{"formula": "Zr2CoCu", "sg": "Pm", "xc": "r2SCAN", "electronic density of states near the Fermi level (within about 0.2 eV) [states/eV per atom]": 0.785, "mean Fermi velocity ⟨v_F⟩ [10⁵ m/s]": 2.538}
{"formula": "ordered In0.25Al0.5Ga0.25P0.25As0.75", "sg": "Pm", "case": "under biaxial strain of +0.5% in the (001) plane", "xc": "PBEsol", "average volume per atom [Å^3/atom]": 23.5}
{"formula": "LaLuAl2O6", "sg": "I-42m", "case": "under biaxial strain of +0.75% in the (001) plane", "xc": "PET-OMat-S (machine-learned potential)", "average volume per atom [Å^3/atom]": 10.7}
{"formula": "B3PAsSb", "sg": "P3m1", "xc": "PBE", "conduction-band effective mass [mₑ]": 0.32}
{"formula": "ordered Sn0.5Ge0.3Si0.2", "sg": "Cm", "case": "ε_biax = +1% in the (001) plane, all other strains zero", "xc": "PBE", "strain energy per atom [meV per atom]": 1.846, "mean in-plane stress σ_∥ (positive = tensile) [GPa]": 1.116}
{"formula": "PbSnGe2", "sg": "P-4m2", "xc": "optB86b-vdW", "average volume per atom [Å^3/atom]": 31.3}
{"formula": "MnNiP", "sg": "P-62m", "case": "under biaxial strain of +1.6% in the (0001) plane", "xc": "LDA", "magnetic moment per atom [μ_B/atom]": 0.84}
{"formula": "hcp V", "sg": "P63/mmc", "xc": "PBE", "average volume per atom [Å^3/atom]": 13.9, "experiment": "V (Im-3m): volume = 13.85 Å³/atom (diffraction)"}
{"formula": "ordered InSe0.5S0.5", "case": "ultrathin sheet, biaxially strained in plane by +1%", "xc": "PBE", "mean distance to the closest neighbouring atom [Å]": 2.621, "height difference Δz between the highest and lowest atoms [Å]": 5.232, "d_min(In–first shell) [Å]": 2.578, "maximum first-shell bond length around indium [Å]": 2.819}
{"formula": "Pb2HgSn2Te5", "sg": "P4mm", "case": "under biaxial strain of -1% in the (001) plane", "xc": "PBEsol", "remark": "doubtful: the k-mesh, or the interpolation on it, may be too coarse", "electronic density of states near the Fermi level (within about 0.2 eV) [states/eV per atom]": 0.299, "strain energy per atom [meV per atom]": 2.180, "mean in-plane stress σ_∥ (positive = tensile) [GPa]": -1.106}
{"formula": "MoN", "sg": "P6_3/mmc", "case": "constrained to the NbN lattice", "xc": "PET-MAD-S 1.6 (machine-learned potential)", "G_Hill [GPa]": 112.9, "Hill-averaged Young's modulus [GPa]": 293.5, "elastic modulus C11 [GPa]": 381.3, "elastic modulus C12 [GPa]": 163.4, "elastic modulus C13 [GPa]": 160.3, "elastic modulus C33 [GPa]": 481.8, "experiment": "unstrained MoN (P63mc): shear modulus = 190 GPa (ultrasonic sound velocities)"}
{"formula": "TiO2", "sg": "Pnma", "xc": "r²SCAN+rVV10", "calculated lowest direct band-gap energy E_dir [eV]": 3.748, "experiment": "TiO2 (anatase, I41/amd): smallest direct gap = 3.5 eV"}
{"formula": "Fe2CoPt", "sg": "Cmmm", "xc": "PBE", "calculated band gap [eV]": 0.00}
{"formula": "Dy2Y2Co9Ga5", "sg": "R-3m", "xc": "PBE", "ΔE_f [eV atom⁻¹]": -0.38}
{"formula": "theta-Al2O3", "case": "uniaxial strain ε = +4.5% along [010]", "xc": "GLLB-SC", "calculated lowest direct band-gap energy E_dir [eV]": 7.659, "experiment": "unstrained Al2O3 (α, R-3c): band gap = 8.8 eV (300 K)"}
{"formula": "wurtzite CuCl", "case": "uniaxial strain ε = +2% along [1-100]", "xc": "GW (G0W0@PBE)", "calculated lowest direct band-gap energy E_dir [eV]": 1.487, "experiment": "unstrained CuCl (F-43m): band gap = 3.4 eV (0 K)"}
{"formula": "ordered Hg0.4Mg0.6S0.4Se0.6", "sg": "R3m", "xc": "PET-OMat-S (machine-learned potential)", "wavenumber of the lowest-lying optical phonon at the Brillouin zone centre (negative if imaginary) [cm^-1]": 23.51}
{"formula": "layered perovskite K2NiF4", "xc": "PBE+U", "maximum spin magnetic moment on a single atom [μB]": 1.792, "experiment": "ordered moment = 2 μB (K2NiF4 type, for Ni)"}
{"formula": "K3NaFeCl6", "sg": "R-3m", "xc": "r2SCAN", "maximum spin magnetic moment on a single atom [μB]": 3.601}
{"formula": "ordered Mg0.25Zn0.75S0.5Te0.5", "sg": "P3m1", "xc": "PBE", "remark": "without LO-TO splitting", "top zone-centre optical mode [cm^-1]": 336}
{"formula": "LuYO3", "sg": "P3m1", "xc": "SevenNet-l3i5 (machine-learned potential)", "K_0 [GPa]": 145}
{"formula": "InNaO", "sg": "P4/mmm", "xc": "SevenNet-l3i5 (machine-learned potential)", "average volume per atom [Å^3/atom]": 16.5}
{"formula": "ordered Si0.5Ge0.25Sn0.25", "sg": "P-4m2", "case": "under biaxial strain of +0.5% in the (110) plane", "xc": "LDA", "average volume per atom [Å^3/atom]": 23.7}
{"formula": "cubic AlN", "sg": "F-43m", "case": "pressurized to 3 GPa", "xc": "B3LYP", "calculated lowest direct band-gap energy E_dir [eV]": 6.100, "experiment": "AlN (F-43m): smallest direct gap = 5.93 eV (film, spectroscopic ellipsometry)"}
{"formula": "CdSnO3", "sg": "R32", "case": "uniaxial strain ε = +1.5% along [1-100]", "xc": "PBEsol", "conduction-band effective mass [mₑ]": 0.15}
{"formula": "LuAlGa2O6", "sg": "Cm", "xc": "MACE-MPA-0 (machine-learned potential)", "remark": "doubtful", "average volume per atom [Å^3/atom]": 11.7}
{"formula": "Ni4AgCuSn2", "sg": "Pm", "xc": "r2SCAN", "electronic density of states near the Fermi level (within about 0.2 eV) [states/eV per atom]": 0.570}
{"formula": "InAl2PAs2", "sg": "Imm2", "xc": "PBE", "cell parameter a [Å]": 4.088, "unit-cell parameter b [Å]": 4.107, "c-axis lattice parameter [Å]": 17.44, "ρ [g/cm³]": 3.964, "mean distance to the closest neighbouring atom [Å]": 2.476}
{"formula": "ordered MgGe0.5Si0.5N2", "sg": "Pc", "case": "uniaxial strain ε = -1.5% along [001]", "xc": "PBE", "calculated lowest direct band-gap energy E_dir [eV]": 3.500}
{"formula": "La2CoO4", "sg": "I4/mmm", "case": "under biaxial strain of +2.4% in the (001) plane", "xc": "PBEsol", "cell parameter a [Å]": 3.856, "c-axis lattice parameter [Å]": 12.43, "ρ [g/cm³]": 7.201, "mean distance to the closest neighbouring atom [Å]": 2.117, "d_min(O–first shell) [Å]": 1.928, "maximum first-shell bond length around oxygen [Å]": 2.308}
{"formula": "ZrTi2CrC4", "sg": "C2/m", "case": "under biaxial strain of +1% in the (001) plane", "xc": "PBEsol", "calculated band gap [eV]": 0.00}
{"formula": "SnS2", "case": "ultrathin sheet, biaxially strained in plane by +0.75%", "xc": "HSE06@PBE", "IP [eV]": 7.43}